Simulation summary

Calculations on a sheet of Mo2SSe3 (+1.6% uniaxial strain along a shortest lattice vector) with PBEsol (remark: doubtful) yield an electron affinity of 3.80 eV.

With PBE, we obtain for Cu3 La1 Sn2 [P6/mmm] a density of states within about 0.2 eV of the Fermi level of 0.505 states/eV per atom.

With PBEsol, we obtain for Al2 In1 N5 Sc2 [R-3m] an electron effective mass of 0.53 electron masses.

Calculations on S1 Se1 Sn2 [Pmn2<sub>1</sub>] (-2% biaxial strain in the (010) plane) with rev-vdW-DF2 yield a volume of 25.4 Å³ per atom.

Calculations on K2 Se3 [Cmc2<sub>1</sub>] (-3% biaxial strain in the (010) plane) with PBE yield an electron effective mass of 0.54 electron masses.

With r²SCAN+rVV10, we obtain for ReTe2 [R3m] (at 1.5 GPa) a density of states at the Fermi level of 0.736 states/eV per atom and a mean Fermi velocity of 2.728 10⁵ m/s.

Calculations on Al1 As1 P1 Tl1 [P3m1] with r2SCAN (remark: without LO-TO splitting) yield a highest zone-center phonon of 371 cm⁻¹.

With r2SCAN, we obtain for CoPtNi2 [C2/m] a density of states within about 0.2 eV of the Fermi level of 1.011 states/eV per atom, a mean Fermi velocity of 3.071 10⁵ m/s, a spin polarisation near the Fermi level of -70.33 % and a largest spin moment on one atom of 2.045 μB.

With PBE, we obtain for a two-dimensional (2D) nanosheet of Pd1 S3 Se3 Ta2 (+2.4% uniaxial strain in its plane, at right angles to a shortest lattice vector) (remark: doubtful) a work function of 5.33 eV.

Calculations on Cd1 Mg1 O4 Zn2 [Pm] (+3% shear strain between [100] and [010]) with PBE0@PBE yield a theoretical band gap of 3.05 eV.

Calculations on Al1 N4 Sc3 [Pm-3m] with PBE yield a shear modulus (Hill average) of 158.7 GPa, a Young's modulus (Hill average) of 378.0 GPa, an elastic constant C11 of 381.4 GPa, an elastic constant C12 of 115.0 GPa and an elastic constant C44 of 178.5 GPa.

Calculations on 1T-NiTe<sub>2</sub> [P-3m1] with LDA yield a density of states within about 0.2 eV of the Fermi level of 0.562 states/eV per atom.

With PET-OMat-S (machine-learned potential), we obtain for BeCd2S2Se [P3m1] a shear modulus (Hill average) of 21.86 GPa, a Young's modulus (Hill average) of 58.13 GPa, an elastic constant C11 of 82.48 GPa, an elastic constant C12 of 39.11 GPa, an elastic constant C13 of 38.71 GPa and an elastic constant C33 of 119.8 GPa.

Calculations on Co1 Cu1 Ni1 [I4mm] with PBEsol (remark: without LO-TO splitting) yield a highest zone-center phonon of 279 cm⁻¹.

With HSE06@PBE, we obtain for CdI2-type MgI<sub>2</sub> [P-3m1] a theoretical band gap of 4.44 eV.

Calculations on Bi1 Ge2 Sb1 Te5 [P3m1] with rSCAN yield a theoretical smallest direct gap of 0.413 eV.

Experimentally, ZrAl3 (I4/mmm) at ambient pressure has a volume of 17.34 Å³/atom (diffraction). With EAM (force field), we obtain for D023 ZrAl3 [I4/mmm] (at 4 GPa) a volume of 17.5 Å³ per atom.

Measurements on Ge1 O2 (rutile, P42/mnm) find a band gap of 4.68 eV. With HSE06@PBE, we obtain for Ge1 O2 [C2/c] a theoretical band gap of 5.48 eV.

With LDA, we obtain for Ir1 Pd3 [P-6m2] a lattice constant a of 2.709 Å, a lattice constant c of 17.80 Å, a density of 15.02 g/cm³, a mean distance to the nearest neighbour of 2.701 Å, a shortest distance from Pd to its first shell of neighbours of 2.693 Å and a longest distance from Pd to its first shell of neighbours of 2.739 Å.

Calculations on Mg1 O2 Zn1 [R-3m] (-1% biaxial strain in the (0001) plane) with PBE yield a strain normal to the (0001) plane of 0.578 %.

Calculations on Al1 B1 P2 [R3m] with PBEsol yield a lowest optical phonon at the zone centre (negative if imaginary) of 128.4 cm⁻¹.

With MACE-MPA-0 (machine-learned potential), we obtain for Ag4 Cu1 Ni1 Sn2 [Pm] a shear modulus (Hill average) of 21.96 GPa and a Young's modulus (Hill average) of 60.46 GPa.

With revPBE, we obtain for VTi3Si2Ge2 [Pm] (remark: doubtful: it includes the strain energy of another functional's geometry) a formation energy of -0.53 eV per atom.

Calculations on Co6 Ge6 Mg1 [P6/mmm] (-1% biaxial strain in the (10-10) plane) with PBE yield a density of states within about 0.4 eV of the Fermi level of 0.570 states/eV per atom, an energy relative to the unstrained cell of 2.898 meV/atom and a mean in-plane stress, positive in tension of -3.742 GPa.

When Co2MnGa (Fm-3m) is measured, the saturation moment per atom is 1.01 μB (cubic Heusler). Calculations on Heusler Co<sub>2</sub>MnGa [Fm-3m] with r2SCAN yield a magnetic moment of 1.08 μB per atom.

Calculations on Mn2SeTe [P2/m] with r2SCAN yield a lattice constant a of 3.993 Å, a lattice constant b of 3.993 Å, a lattice constant c of 5.635 Å, a density of 5.849 g/cm³, a mean distance to the nearest neighbour of 2.817 Å and a β of the conventional cell of 90.03 °.

Calculations on Cu7 In1 O4 [C2/m] with r2SCAN yield a formation energy of -0.49 eV per atom.

Calculations on Ba1 O2 Se1 Sn1 [P4/mmm] with PBE+D3(BJ) yield a volume of 19.6 Å³ per atom.

Experiment gives LaHg (Pm-3m) a volume of 28.25 Å³/atom (diffraction). Calculations on B2 LaHg with PBEsol yield a volume of 28.4 Å³ per atom.

Calculations on PbZrO2Se [P4mm] with GLLB-SC yield a theoretical band gap of 3.83 eV.

With LDA, we obtain for Bi1 K1 Mn1 [P4/nmm] a theoretical band gap of 0.50 eV.

With PBE0@PBE, we obtain for SnSi3O8 [C2] (at 6 GPa) a theoretical smallest direct gap of 5.955 eV.